Computed values

1. CuP2 (space group P21/c): B3LYP length of lattice vector a 5.870 Å, b 4.910 Å, lattice constant c 7.712 Å, beta 111.79 deg [lab value: a = 5.8, b = 4.806, c = 7.526 Å (X-ray diffraction, on the paper's own axes)]
2. spinel zinc gallate: BLYP heat of formation -1.76 eV/atom
3. Ag2In2GeSe6 (space group Cc): optB88-vdW length of lattice vector a 12.902 Å, b 7.613 Å, lattice constant c 12.840 Å, beta 109.87 deg [lab value: a = 12.692, b = 7.492, c = 12.644 Å (on the paper's own axes)]
4. Cu3N (space group Pm-3m): DFT (PBE) volume per atom 14.0 Å^3/atom [lab value: volume = 13.87 Å³/atom (diffraction)]
5. monoclinic Li2In2GeSe6 (space group #9), using the r2SCAN-rVV10 relaxed structure: mTASK calculated minimum direct energy gap 2.50 eV [lab value: band gap = 2.3 eV (powder)]
6. GaMo4S8 (space group F-43m): revTPSS volume per atom 17.8 Å^3/atom [lab value: volume = 17.77 Å³/atom (diffraction)]
7. alpha-tin: BEEF-vdW K_0 33 GPa [lab value: bulk modulus = 42.5 GPa (semiconducting form)]
8. hexagonal Yb2Ni12P7 (space group #174): rVV10 heat of formation -0.64 eV/atom
9. gamma′-tetrairon nitride (space group #221): AM05 heat of formation -0.04 eV/atom [lab value: formation enthalpy = -2.5 kcal/mol (298 K)]
10. B2 TiCo (space group #221): DFT (r2SCAN) length of lattice vector a 2.988 Å [lab value: a = 2.994 Å (cubic)]
11. monoclinic thorium dicarbide, single point on the r2SCAN geometry: RPA heat of formation -0.26 eV/atom [lab value: formation enthalpy = -117.2 kJ/mol (monoclinic, 298 K)]
12. PrRu4P12 (space group Im-3): DFT (r2SCAN) aggregate shear modulus 111 GPa, Young's modulus (isotropic average) 275 GPa, isotropic transverse contraction ratio 0.238, single-crystal elastic constant C11 319 GPa, single-crystal elastic constant C12 102 GPa, single-crystal elastic constant C13 102 GPa
13. rocksalt yttrium nitride, single point on the r2SCAN geometry: HLE17 calculated E_gap 0.76 eV [lab value: band gap = 1.5 eV]
14. NaCl-type barium sulfide: MS2 single-crystal elastic constant C33 99.7 GPa, single-crystal elastic constant C44 19.2 GPa, single-crystal elastic constant C66 19.2 GPa
15. Na2SrGeS4 (space group R3c), on the r2SCAN structure: r²SCAN0 calculated E_gap 4.80 eV [lab value: band gap = 3.8 eV (powder, optical absorption edge)]
16. delafossite silver indium oxide (space group #166): revPBE length of lattice vector a 3.367 Å, lattice constant c 19.230 Å [lab value: a = 3.277, c = 18.878 Å (diffraction)]
17. cubic perovskite potassium magnesium fluoride: PET-OMAD, Reuss's bound at 300 K, on a structure that the potential relaxed and DFT didn't K_0 66 GPa [lab value: bulk modulus = 75.6 GPa (298 K, ultrasonic pulse superposition)]
18. cubic germanium telluride: r²SCANh volume per atom 26.5 Å^3/atom [lab value: volume = 27.16 Å³/atom (diffraction)]
19. hexagonal GdAgGe (space group #189): vdW-DF2 length of lattice vector a 7.542 Å, lattice constant c 4.333 Å [lab value: a = 7.154, c = 4.237 Å (single crystal, single-crystal X-ray diffraction)]
20. monoclinic aluminum molybdate: hybrid DFT (HSE06) volume per atom 15.4 Å^3/atom
21. cubic LuIr2 (space group #227): BEEF-vdW, with its ensemble's spread heat of formation -0.78 eV/atom
22. OsTe2 (space group Pa-3): r²SCAN+D3 volume per atom 22.0 Å^3/atom [lab value: volume = 21.81 Å³/atom (diffraction)]
23. CuCd(SeO3)2 (space group P21/c): HSEsol volume per atom 13.9 Å^3/atom [lab value: volume = 14.13 Å³/atom (293 K, diffraction)]
24. monoclinic CsSbSe2 (space group #14): HSE06+D3 volume per atom 33.4 Å^3/atom [lab value: volume = 35.65 Å³/atom (diffraction)]
25. β-alumina (NaAl11O17): PBE0 volume per atom 10.5 Å^3/atom [lab value: volume = 10.53 Å³/atom (diffraction)]
26. paraelectric antimony sulfoiodide: r²SCAN0 calculated E_gap 3.17 eV [lab value: band gap = 1.9 eV (powder, room-temperature diffuse reflectance)]
27. cubic Hf3N4 (space group I-43d): BLYP single-crystal elastic constant C33 222 GPa, single-crystal elastic constant C44 33.9 GPa, single-crystal elastic constant C66 33.9 GPa
28. InI (space group Cmcm): HSEsol high-frequency dielectric constant 9.17 [lab value: electronic permittivity = 7.7]
29. chalcopyrite AgFeSe2 (space group #122): optB88-vdW spin magnetic moment μ_S on the iron atom 3.05 Bohr magnetons
30. Tl3AsSe3 (space group R3m): revPBE+D3 volume per atom 28.2 Å^3/atom [lab value: volume = 28.50 Å³/atom (diffraction)]
31. perovskite gadolinium scandate: vdW-DF2 heat of formation -3.86 eV/atom
32. rhombohedral VCl3 (vanadium(III) chloride) (space group #148): DFT (r2SCAN) heat of formation -1.63 eV/atom [lab value: formation enthalpy = -580.7 kJ/mol (298 K)]